Simulation summary

According to r²SCAN, Pb2AlPaO6 (R3) has a density of 9.36 g/cm³, an energy above competing phases of 98 meV/atom and a cohesive energy of 5.86 eV/atom. At the r²SCAN level, Nb3Pt3Au2 (P42/n) shows a shear modulus of 85 GPa and a Young's modulus of 227 GPa. According to r²SCAN+rVV10, In3Se4 (P-3m1) has a volume of 25.5 Å³ per atom. At the r²SCAN+U level, Fe2CrO4 (Imma) shows a density of 5.02 g/cm³. At the r²SCAN level, BeGaBr3 (P21/c) shows a bulk modulus of 10 GPa. According to DD-r²SCANH with spin-orbit coupling, KBiSe2 (R-3m) has a theoretical band gap of 1.41 eV. In experiments on KBiSe2 (R-3m), the band gap is 1.09 eV (powder, diffuse reflectance). According to HSE06, Hf7O11N2 (P1) has a theoretical band gap of 5.03 eV. At the r²SCAN+U+rVV10 level, the (011) surface plane of Cu3O2(O2) (P-1) shows a surface energy of 1.13 J/m². According to r²SCAN, TiCoB3 (Cmcm) has a density of 5.66 g/cm³, a cohesive energy of 6.35 eV/atom and a states at Fermi level of 0.177 per eV per atom. At the r²SCAN level, Ag2In6Ga2As7Te3 (C2) shows a theoretical band gap of 0.00 eV. At the r²SCAN level, the (001) surface plane of ordered Sn0.1Si0.9 (C2/m) shows a surface energy of 1.40 J/m². According to r²SCAN+rVV10, against HSE06's band edges, an interstitial H atom (H_i) in InCl (Cmcm) has a defect's donor level, below the conduction-band bottom of 0.89 eV, a defect's acceptor level, above the valence-band top of 0.55 eV, a defect's deepest level, from the nearer band edge of 0.55 eV and a formation energy of interstitial H⁺ at the valence-band top of 0.99 eV.